| Compound | Symmetry | System | Functional | Remark | Result | expt. |
|---|---|---|---|---|---|---|
| monoclinic Co2Ni3Pt4 | C2/m | - | r2SCAN + SOC | - | magnetic anisotropy constant 1.94 MJ/m³; magnetic anisotropy energy 0.28 meV per magnetic atom; magnetic anisotropy field 6.1 T; magnetic hardness parameter 1.94; bound on the energy product 128 kJ/m³ | - |
| monoclinic CoNi2 | C2/m | - | r2SCAN + SOC | - | orbital moments (spins along [0.35 0 1], Co) 0.079 μB | - |
| HfCrGe | P-62m | - | r2SCAN + SOC | - | orbital moments (spins along c, Hf) -0.038 μB; orbital moments (spins along a, Hf) -0.037 μB | - |
| L21 Ru2CrGe | - | - | r2SCAN meta-GGA | - | Curie Weiss temperature -393 K | Curie-Weiss temperature = -193 K (Heusler, magnetic susceptibility) |
| tetragonal Ti2Co2Pt | P4/mbm | - | r2SCAN + SOC | - | orbital moments (spins along c, Co) 0.038 μB | - |
| CuAuGa2S4 | I-4 | - | r2SCAN meta-GGA | - | quadrupole coupling size (Au) 45.0 MHz; highest NQR line (Au) 22.5 MHz | - |
| tetragonal ordered Hf0.75Zr0.25O2 | I-42m | V_{Hf}, 4d (0, 0.5, 0.25), growth limit minimizing the defect's ΔHf | r2SCAN with HSE06 band edges | From another starting structure this defect rearranged the whole cell, so a lower form exists, its energies are upper limits, and its levels may be wrong | formation energy with Fermi level in mid gap 0.56 eV | - |
| triclinic NaMn5S8 | P1 | - | r2SCAN shifted to the HSE06 gap | - | refractive index at long wavelengths 3.43; electronic permittivity 11.8; refractive index at 589 nm 3.25; birefringence at long wavelengths 0.304; birefringence at 589 nm 1.392; onset of direct absorption at 1 per μm 1.01 eV | - |
| RbMnTe2 | I-4m2 | - | r2SCAN + SOC | - | orbital moments (spins along c, Mn) 0.056 μB; orbital moments (spins along c, Te) 0.057 μB; orbital moments (spins along a, Te) 0.065 μB | - |
| triclinic C30H15IN9 | P1 | - | r2SCAN+rVV10 | - | volume 11.8 Å³ per atom | volume = 12.37 Å³/atom (298 K, diffraction) |
| rhombohedral MnCo4Ga3 | R-3m | - | r2SCAN + SOC | - | magnetic anisotropy constant 0.14 MJ/m³; magnetic anisotropy energy 0.016 meV per magnetic atom | - |
| Zr2CoCuSn2 | P3m1 | - | r2SCAN meta-GGA | - | sizes of spin moments (with spin-orbit coupling, Co) 0.73 μB | - |
| tetragonal B2AsP | P-4m2 | B_{i}, under the most favorable growth conditions for the defect | r2SCAN with HSE06 band edges | further charges may be stable | formation energy with Fermi level in mid gap 5.18 eV | - |
| trigonal La6ZnGe2S14 | P3 | electrons in the conduction band | HSE06 + SOC | - | highest power factor over relaxation time (900 K) 19 ×10¹⁰ W/(m K² s) | - |
| bcc tantalum (100) grown on trigonal silica (01-11) | - | - | r2SCAN+rVV10 | - | interface dipole -0.06 eV | - |
| cubic GdCu3Fe4O12 | Im-3 | temp. 300 K | r2SCAN+U | - | frequency below which heat is carried (50%) 60 cm-1; frequency below which heat is carried (90%) 242 cm-1 | - |